Q: What does hybrid DFT (HSE06) give for AgBS2 [No. 161]?
A: The theoretical bandgap is 3.03 eV.

Q: What does hybrid DFT (HSE06) give for Sr2GaBiP [No. 11]?
A: The theoretical bandgap is 0.00 eV.

Task: estimate the hybrid DFT (HSE06) result for Li2CdSn [No. 216].
Answer: theoretical bandgap 0.00 eV

Q: What does DFT (r2SCAN) give for Nb3Pt4Al2 [No. 12]?
A: The theoretical bandgap is 0.00 eV.

Q: What does DFT (r2SCAN) give for Ta3Al3B [No. 227]?
A: The theoretical bandgap is 0.00 eV.

Task: estimate the DFT (r2SCAN) result for Ti3Ni4Zn [R-3m].
Answer: theoretical bandgap 0.00 eV

Q: What does hybrid DFT (HSE06) give for C11H9Cl2NO6 [No. 2]?
A: The theoretical bandgap is 2.29 eV.

Q: What does hybrid DFT (HSE06) give for C10H8Cl3NOS [P-1]?
A: The theoretical bandgap is 4.39 eV.

Task: estimate the hybrid DFT (HSE06) result for C36H42Cr [No. 5].
Answer: theoretical bandgap 2.96 eV

Q: What does DFT (r2SCAN) give for K4YNp3O12 [No. 229]?
A: The theoretical bandgap is 0.43 eV.

Task: estimate the hybrid DFT (HSE06) result for Zn2ZrF8 [C2/m].
Answer: theoretical bandgap 7.07 eV

Q: What does DFT (r2SCAN) give for Ca3Hg [Pnma]?
A: The theoretical bandgap is 0.00 eV.

Q: What does hybrid DFT (HSE06) give for CdO [No. 136]?
A: The theoretical bandgap is 1.12 eV.
Measurements on CdO (rock-salt, Fm-3m) find a band gap of 0.8 eV (298 K, indirect).

Task: estimate the hybrid DFT (HSE06) result for La7MnBr12 [No. 2].
Answer: theoretical bandgap 0.00 eV

Task: estimate the DFT (r2SCAN) result for PbPdSi(P2O7)2 [P21/m].
Answer: theoretical bandgap 2.30 eV

Q: What does hybrid DFT (HSE06) give for CsMgGaBr4 [No. 11]?
A: The theoretical bandgap is 3.91 eV.

Q: What does hybrid DFT (HSE06) give for MnS6Br2 [No. 12]?
A: The theoretical bandgap is 2.82 eV.

Q: What does DFT (r2SCAN) give for Pd5InGe [No. 123]?
A: The theoretical bandgap is 0.00 eV.

Task: estimate the hybrid DFT (HSE06) result for KLiHfF6 [No. 163].
Answer: theoretical bandgap 9.77 eV

Q: What does hybrid DFT (HSE06) give for ordered Sb2Se1.5S1.5 [No. 11]?
A: The theoretical bandgap is 1.53 eV.
Experimentally, Sb2Se1.5S1.5 (alloy, Pnma) has a band gap of 1.33 eV (nanostructure, optical absorption).

Q: What does hybrid DFT (HSE06) give for Cs2TeCl [Cmcm]?
A: The theoretical bandgap is 0.00 eV.

Q: What does hybrid DFT (HSE06) give for V4O7F5 [No. 1]?
A: The theoretical bandgap is 2.71 eV.

Q: What does hybrid DFT (HSE06) give for Y2NiCoO6 [No. 148]?
A: The theoretical bandgap is 1.77 eV.

Q: What does hybrid DFT (HSE06) give for MgV5O12 [No. 1]?
A: The theoretical bandgap is 1.70 eV.

Task: estimate the hybrid DFT (HSE06) result for CdAl4S7 [No. 31].
Answer: theoretical bandgap 3.81 eV

Q: What does hybrid DFT (HSE06) give for CaSbO2At [Cmcm]?
A: The theoretical bandgap is 3.05 eV.

Q: What does DFT (r2SCAN) give for Lu3AgO6 [P-1]?
A: The theoretical bandgap is 1.00 eV.

Q: What does hybrid DFT (HSE06) give for NaBa4P3O [No. 140]?
A: The theoretical bandgap is 1.47 eV.

Task: estimate the GW (G0W0 from r2SCAN) result for ordered Sn0.875Ge0.125O2 [No. 71].
Answer: theoretical bandgap 3.33 eV

Q: What does hybrid DFT (HSE06) give for Ca2GaBiAs [No. 11]?
A: The theoretical bandgap is 0.00 eV.

Task: estimate the DFT (r2SCAN) result for TlAgNpS3 [No. 63].
Answer: theoretical bandgap 0.96 eV

Q: What does hybrid DFT (HSE06) give for Ag3CuS2 [No. 166]?
A: The theoretical bandgap is 2.52 eV.
In the lab, Ag3CuS2 (room-temperature tetragonal, I41/amd) shows a band gap of 1.05 eV (powder, 300 K, diffuse reflectance).